Computed values

Compound, Symmetry, Case, measured, Method, E_f [eV/atom]
Ba1 O6 Ru2, No. 225, -, -, r²SCAN, -1.48
Mg2SiS4, Pmn21, -, -, r²SCAN, -1.26
Cl2 S1 Sr2, No. 186, -, -, r²SCAN, -2.65
Li1 Se3 Ta1, No. 62, no spin, -, r2SCAN+rVV10, -0.97
Ge2 Rh2 Sr1, No. 139, -, -, r²SCAN, -0.85
Li8 Pb3, No. 166, -, -, r²SCAN, -0.40
N1 Na1 Zn1, No. 198, -, -, r²SCAN, -0.11
Hf9 Re4 Si1, No. 194, -, -, r²SCAN, -0.41
Fe5Be2P, I4/mcm, -, -, r²SCAN, -0.21
NpOF2, P63mc, -, -, r2SCAN+rVV10, -3.86
As3 Br2 N1 S4, No. 8, -, -, r2SCAN+D4, 0.11
F6 Mn1 V2, No. 136, -, -, r2SCAN+U, -2.98
Y2Hf5O13, P-1, -, -, GGA-PBE, -3.46
AgNbO₃ (silver niobate), No. 148, -, -, r²SCAN, -2.08
LiMnO₂ (lithium manganese(III) oxide), No. 141, -, "LiMnO2 (Pmmn): formation enthalpy -839.4 kJ/mol (powder, 300 K)", r2SCAN+U+rVV10, -2.15
Fe2As2O7, C2, -, -, r2SCAN+U, -1.52
Ag1 K1 O2, No. 63, -, -, LDA, -0.92
Br6 K2 Ru1, No. 139, -, -, r2SCAN+rVV10, -1.12
Cr2 In1 K1 O8, No. 148, -, -, r²SCAN, -1.93
B2 O8 V3, No. 12, -, -, GGA-PBE, -2.25
Gd1 Ge1 Mn2 Si1, No. 107, -, -, r²SCAN, -0.59
K1 Pr1 S2, No. 166, -, -, HSEsol, -2.05
CoB (cobalt monoboride), No. 62, -, -, GGA-PBE, -0.09
Ni1 O6 Os1 Sr2, No. 14, -, -, r²SCAN, -2.08